{"formula": "orthorhombic Rb2PdOSe", "sg": "Imm2", "xc": "HSE06", "lattice constant a [Å]": 3.411, "b [Å]": 9.978, "lattice parameter c [Å]": 7.122, "crystal density [g/cm^3]": 5.101, "mean nearest-neighbour (NN) spacing [Å]": 2.488, "shortest Pd–neighbor distance in the first coordination shell [Å]": 2.169}
{"formula": "rhombohedral Cs2RbMg3H9", "sg": "R-3m", "case": "[11-20] axis strained by -3%, remaining dimensions unchanged", "xc": "HSE06", "computed minimum direct band gap [eV]": 4.536, "strain energy [meV atom⁻¹]": 2.421, "uniaxial stress (tension positive) [GPa]": -1.649}
{"formula": "L12 TiPd3", "case": "under biaxial strain of +0.75% in the (111) plane", "measured": "unstrained TiPd3 (Pm-3m): volume 13.94 Å³/atom (diffraction)", "xc": "HSE06", "atomic volume [Å3/atom]": 15}
{"formula": "SnSi7", "sg": "P-4m2", "case": "-0.5% biaxial strain in the (001) plane", "xc": "PET-MAD-S 1.6 (machine-learned potential)", "atomic volume [Å3/atom]": 22}
{"formula": "orthorhombic Ta5V", "sg": "Cmmm", "case": "under biaxial strain of +2.25% in the (010) plane", "xc": "SevenNet-l3i5 (machine-learned potential)", "strain energy [meV atom⁻¹]": 7.729, "average in-plane stress (σxx + σyy)/2 (tensile > 0) [GPa]": 3.256}
{"formula": "trigonal WTiSe3Te", "sg": "P3m1", "case": "under biaxial strain of -1.5% in the (0001) plane", "xc": "r2SCAN+D3(BJ)", "remark": "without LO-TO splitting", "highest phonon wavenumber at q = 0 (without LO–TO splitting) [cm⁻¹]": 350}
{"formula": "CsCl-type ScPd", "xc": "WC", "D(E) averaged from about 0.4 eV below to about 0.4 eV above EF [states/eV per atom]": 0.717}
{"formula": "rhombohedral MgCdO2", "sg": "R-3m", "case": "under biaxial strain of +1.6% in the (0001) plane", "xc": "r2SCAN", "softest optical mode frequency at q = 0 (negative if unstable) [cm⁻¹]": 159.8, "average κL at room temperature [W m-1 K-1]": 7.343, "in-plane (⊥ c) lattice thermal conductivity at room temperature [W m-1 K-1]": 7.391, "phonon thermal conductivity along the c-axis at room temperature [W m-1 K-1]": 7.247, "isotopically pure lattice thermal conductivity κ_pure at room temperature, averaged over x, y and z [W m-1 K-1]": 7.502}
{"formula": "ZnSe", "sg": "P3m1", "measured": "ZnSe (F-43m): density 5.263 g/cm³", "xc": "HSE06", "crystal density [g/cm^3]": 5.174, "mean nearest-neighbour (NN) spacing [Å]": 2.468, "lattice constant a [Å]": 4.030, "lattice parameter c [Å]": 32.94, "average distance from the Se site to its 4 nearest neighbors [Å]": 2.469}
{"formula": "Heusler NbRu2Al", "case": "[111] axis strained by +1.5%, remaining dimensions unchanged", "xc": "AM05", "D(E) averaged from about 0.2 eV below to about 0.2 eV above EF [states/eV per atom]": 0.079, "strain energy [meV atom⁻¹]": 3.926, "uniaxial stress (tension positive) [GPa]": 5.884}
{"formula": "cubic TiVCr4", "sg": "F-43m", "case": "with the lattice vectors of TiTaCr4", "xc": "HSE06", "D(E) averaged from about 0.2 eV below to about 0.2 eV above EF [states/eV per atom]": 0.440}
{"formula": "CsInBr2", "sg": "R-3m", "xc": "LAK", "atomic volume [Å3/atom]": 44}
{"formula": "MgCu2-type YNi2", "case": "calculated on the CmNi2 crystal lattice", "xc": "PBEsol", "remark": "without LO-TO splitting", "highest phonon wavenumber at q = 0 (without LO–TO splitting) [cm⁻¹]": 272}
{"formula": "33R-SiC", "case": "under biaxial strain of +1.5% in the (0001) plane", "measured": "unstrained SiC (P3m1): volume 10.34 Å³/atom (diffraction)", "xc": "r2SCAN", "atomic volume [Å3/atom]": 11}
{"formula": "Na2BiInSe4", "sg": "P2/m", "xc": "PBEsol", "remark": "doubtful", "ε(0)": 26}
{"formula": "trigonal ScCu2GaO4", "sg": "P-3m1", "case": "under biaxial strain of +0.75% in the (0001) plane", "xc": "r2SCAN", "atomic volume [Å3/atom]": 12}